Calculated properties

Formula	Space group	Case	Theory	Remark	Result	measured
rhombohedral In<sub>2</sub>SiS	No. 166	-	r²SCAN+SOC	-	density of states within about 0.2 eV of the Fermi level 0.386 states/eV per atom; mean Fermi velocity 8.135 10⁵ m/s	-
CsCl-type calcium monotelluride	-	under 1.5 GPa	DFT (r2SCAN)	-	enthalpy relative to the NiAs type structure 298.0 meV/atom	-
Ti6Si2C	P-62m	-	MACE-MPA-0 (machine-learned potential)	-	volume 14.1 Å³ per atom	-
CoBiS	Pmn21	+2.25% biaxial strain in the (010) plane	PBEsol+DMFT	-	computed band gap 0.00 eV	-
SrRh2Sn2	I4/mmm	on the lattice of SrAg2Sn2	rev-vdW-DF2	-	density of states within about 0.2 eV of the Fermi level 0.769 states/eV per atom	-
trigonal LiTlZrF<sub>6</sub>	No. 149	-	PET-OMat-S (machine-learned potential)	-	lowest optical phonon at the zone centre (negative if imaginary) 46.03 cm⁻¹	-
triclinic Te<sub>2</sub>O<sub>3</sub>F<sub>2</sub>	No. 2	-	r²SCAN+D3(BJ)	-	computed band gap 3.87 eV	-
orthorhombic TaW<sub>4</sub>N<sub>5</sub>	No. 38	-	DFT (PBEsol)	-	resistivity at 300 K 35.4 μΩ cm	-
MgCaZn3O5	Imm2	-	DD-r²SCANH	-	computed smallest direct gap 4.322 eV	-
rhombohedral AuGeAs	No. 160	-	evGW0@r²SCAN	-	computed smallest direct gap 2.044 eV	-
MnGaSi	I4/mmm	-	PET-OMat-S (machine-learned potential)	without LO-TO splitting	highest zone-center phonon frequency 432 cm⁻¹	-
monoclinic distrontium stannate	No. 11	under 4 GPa	GW (G0W0@r²SCAN)	-	computed band gap 4.71 eV	Sr2SnO4 (Cmce) at ambient pressure: optical gap 4.6 eV (roughly, at an unstated temperature, by optical absorption)